Simulation summary

At the DFT (PBEsol) level, rock-salt YN (space group Fm-3m) (remark: without LO-TO splitting) shows a highest zone-center phonon of 186 cm⁻¹. According to PET-OMAD-S (machine-learned potential), NaAgCl2 (space group Amm2) (remark: without LO-TO splitting) has a highest zone-center phonon of 210 cm⁻¹. According to r2SCAN meta-GGA, rutile (TiO2) ((001) biaxial strain, ε = -0.75%) (remark: without LO-TO splitting) has a highest zone-center phonon of 825 cm⁻¹. Experimentally, unstrained TiO2 (rutile, P42/mnm) has a highest zone-centre phonon of 24.78 THz (B2g mode, Raman scattering). At the PET-OMAD-S (machine-learned potential) level, Hg3S2Se (space group P3m1) (pressurized to 6 GPa) (remark: without LO-TO splitting) shows a highest zone-center phonon of 307 cm⁻¹. At the PET-OMat-S (machine-learned potential) level, Ba2TiFeO6 (space group P4/mmm) (remark: without LO-TO splitting) shows a highest zone-center phonon of 481 cm⁻¹. At the r2SCAN meta-GGA level, In2AlAs2Sb (space group P3m1) (pressurized to 3 GPa) (remark: without LO-TO splitting) shows a highest zone-center phonon of 335 cm⁻¹. At the PET-OMAD-S (machine-learned potential) level, InGa3Al2N6 (space group P3m1) (remark: without LO-TO splitting) shows a highest zone-center phonon of 771 cm⁻¹. At the AM05 level, cubic ScN (remark: without LO-TO splitting) shows a highest zone-center phonon of 306 cm⁻¹. In experiments on ScN (Fm-3m), the highest zone-centre phonon is 340.7 cm⁻¹ (film, spectroscopic ellipsometry).